{"compound": "TiZrAs", "space_group": "I4/mmm, #139", "system": "P = 10 GPa", "method": "HSE", "mean atomic volume [Å³ per atom]": 16.5}
{"compound": "SnGe2N4", "space_group": "Imma, #74", "system": "+1.5% (010) biaxial strain", "method": "GGA-PBEsol", "mean atomic volume [Å³ per atom]": 11.3}
{"compound": "LaCaNaBr6", "space_group": "P3, #143", "system": "-2.25% (11-20) biaxial strain", "method": "r²SCAN", "mean atomic volume [Å³ per atom]": 27.8}
{"compound": "wurtzite CdTe", "method": "MS1", "mean atomic volume [Å³ per atom]": 35.1, "experiment": "CdTe (F-43m): volume 34.01 Å³/atom (diffraction)"}
{"compound": "Rb2NaRhH6", "space_group": "P-3m1", "method": "MACE-MPA-0 (machine-learned potential)", "mean atomic volume [Å³ per atom]": 17.4}
{"compound": "Nb2C", "space_group": "P-3m1, #164", "system": "+0.8% (10-10) biaxial strain", "method": "SevenNet-0 (machine-learned potential)", "mean atomic volume [Å³ per atom]": 14.4}
{"compound": "SnFeRuZr", "space_group": "F-43m, #216", "system": "+2.4% [110] uniaxial strain", "method": "MACE-MPA-0 (machine-learned potential)", "mean atomic volume [Å³ per atom]": 16.4}
{"compound": "K2CsAs", "space_group": "Fm-3m, #225", "method": "PET-OMAD-S (machine-learned potential)", "mean atomic volume [Å³ per atom]": 34.4}
{"compound": "AlAgPdHf", "space_group": "F-43m, #216", "system": "P = 5 GPa", "method": "LDA", "mean atomic volume [Å³ per atom]": 15.7}
{"compound": "RhMo", "space_group": "P4/mmm, #123", "method": "GGA-PBEsol", "mean atomic volume [Å³ per atom]": 14.3}
{"compound": "NbAs", "space_group": "I4_1md, #109", "system": "+2% (110) biaxial strain", "method": "r²SCAN", "mean atomic volume [Å³ per atom]": 18.2, "experiment": "unstrained NbAs (I41md): volume 17.39 Å³/atom (diffraction)"}
{"compound": "NbRb2CsSe3Te", "space_group": "Cm, #8", "system": "+2% [010] uniaxial strain", "method": "HISS", "mean atomic volume [Å³ per atom]": 40.4}
{"compound": "GaZr2N", "space_group": "R3m, #160", "method": "GGA-PBEsol", "mean atomic volume [Å³ per atom]": 15.8}
{"compound": "Ba2SbBr", "space_group": "R-3m, #166", "method": "GGA-PBEsol", "mean atomic volume [Å³ per atom]": 40.5}
{"compound": "Ga2FeSi", "space_group": "P6_3/mmc, #194", "system": "-3.6% (0001) biaxial strain", "method": "LDA", "mean atomic volume [Å³ per atom]": 12.5}
{"compound": "Ta5Ni", "space_group": "P2/m", "method": "MACE-MPA-0 (machine-learned potential)", "mean atomic volume [Å³ per atom]": 17.0}
{"compound": "PdSb2", "space_group": "Pnnm", "method": "WC", "mean atomic volume [Å³ per atom]": 23.9, "experiment": "PdSb2 (Pa-3): volume 22.51 Å³/atom (diffraction)"}
{"compound": "Sr2C3", "space_group": "Pnnm, #58", "method": "GGA-PBEsol", "mean atomic volume [Å³ per atom]": 19.5}
{"compound": "Pb2ZnMgBr8", "space_group": "C2/m, #12", "system": "-1.5% [010] uniaxial strain", "method": "r²SCAN+D3(BJ)", "mean atomic volume [Å³ per atom]": 30.3}
{"compound": "Ti6BSb2", "space_group": "P-62m, #189", "method": "r²SCAN+rVV10", "mean atomic volume [Å³ per atom]": 16.5}
{"compound": "SnLa2MgO6", "space_group": "R-3, #148", "method": "GGA-PBEsol", "mean atomic volume [Å³ per atom]": 12.8}
{"compound": "Sn3NiBa", "space_group": "I4mm, #107", "method": "HSE", "mean atomic volume [Å³ per atom]": 25.4}
{"compound": "SnZrSe4", "space_group": "P2/m, #10", "method": "rev-vdW-DF2", "mean atomic volume [Å³ per atom]": 26.6}
{"compound": "AgBS2", "space_group": "I-42d", "method": "r²SCAN", "mean atomic volume [Å³ per atom]": 16.1}
{"compound": "VW3NbC5", "space_group": "P3m1, #156", "method": "GGA-PBEsol", "mean atomic volume [Å³ per atom]": 10.3}
{"compound": "GaZr2", "space_group": "I4/mmm, #139", "method": "GGA-PBEsol", "mean atomic volume [Å³ per atom]": 19.3, "experiment": "GaZr2 (I4/mcm): volume 20.39 Å³/atom (diffraction)"}
{"compound": "ZnScRbBr6", "space_group": "P312, #149", "method": "r²SCAN+rVV10", "mean atomic volume [Å³ per atom]": 33.4}
{"compound": "PdGa7", "space_group": "Fm-3m", "method": "r²SCAN", "mean atomic volume [Å³ per atom]": 16.6}
{"compound": "GaAlIn4N4Sb2", "space_group": "P1, #1", "method": "r²SCAN", "mean atomic volume [Å³ per atom]": 18.3}
{"compound": "NbTaN2", "space_group": "P31m, #157", "method": "vdW-DF-cx", "mean atomic volume [Å³ per atom]": 11.4}
{"compound": "alpha-FeSi2", "system": "-2.4% (001) biaxial strain", "method": "MS2", "mean atomic volume [Å³ per atom]": 11.8, "experiment": "unstrained FeSi2 (P4/mmm): volume 12.88 Å³/atom (diffraction)"}
{"compound": "Zr3ScO", "space_group": "Pm-3m, #221", "method": "r²SCAN", "mean atomic volume [Å³ per atom]": 18.8}